Calculated properties

[DFT (r2SCAN)] CuBSSe (space group I2₁2₁2₁, orthorhombic) (remark: doubtful: two programs disagree under PBEsol): conduction-band effective mass = 0.42 mₑ
[DFT (r2SCAN)] Ru3As7P5 (space group P1), +2% uniaxial strain along [010] (remark: doubtful): ε(0) = 21.7
[hybrid DFT (HSE06)] La2YO3 (space group P-3m1), -2.4% biaxial strain in the (0001) plane: softest optical mode frequency at q = 0 (negative if unstable) = 101.5 cm^-1
[PBEsol+D3] MgHgZnCdTe₄ (space group Cm, monoclinic), biaxially strained by -3% in the (010) plane: mean atomic volume = 31.5 Å³/atom
[DFT (r2SCAN)] 9R perovskite barium metasilicate: ε(0) = 23.5; vs experiment: BaSiO3 (P212121): static permittivity = 11.1 (polycrystal, 92.4% dense, Hakki-Coleman resonator)
[hybrid DFT (HSE06)] BaMgAlSn₂ (space group I4̄m2, tetragonal), [001], [100] shear strain component = +1.5%: theoretical band gap = 0.00 eV
[DFT (PBEsol)] MgYNi₂P₂ (space group P3̄m1, trigonal): VRH Poisson's ratio = 0.293, v_L (polycrystal) = 5.732 km s⁻¹, polycrystalline transverse sound velocity = 3.101 km s⁻¹, Debye temperature derived from elastic moduli = 415.5 K
[PET-OMat-S (machine-learned potential)] SiGe (space group R3̄m, rhombohedral) (remark: without LO-TO splitting): highest Γ-point phonon frequency = 473 cm^-1; vs experiment: Si0.5Ge0.5 (diamond-type random alloy, Fd-3m): highest zone-centre phonon = 490 cm⁻¹ (film, 300 K, Raman scattering)
[rVV10] SnSe (tin selenide) (space group R3̄m, rhombohedral), at the lattice parameters of GeSe (remark: without LO-TO splitting): highest Γ-point phonon frequency = 214 cm^-1
[PET-OMat-S (machine-learned potential)] YAlSn (space group P6̄m2, hexagonal): polycrystalline shear modulus in the Voigt-Reuss-Hill approximation = 24.10 GPa, modulus of elasticity (Hill average) = 64.45 GPa, elastic stiffness constant C11 = 103.2 GPa, elastic stiffness constant C12 = 67.83 GPa, elastic stiffness constant C13 = 47.67 GPa, elastic stiffness constant C33 = 76.98 GPa
[DFT (r2SCAN)] M-yttrium tantalate: theoretical direct band gap = 4.818 eV; vs experiment: optical gap = 5.0 eV (single crystal, absorption edge from Tauc plots of polarized transmittance)
[DFT (r2SCAN)] Cs2ScBiTe4 (space group P2/m): E_f = -1.10 eV per atom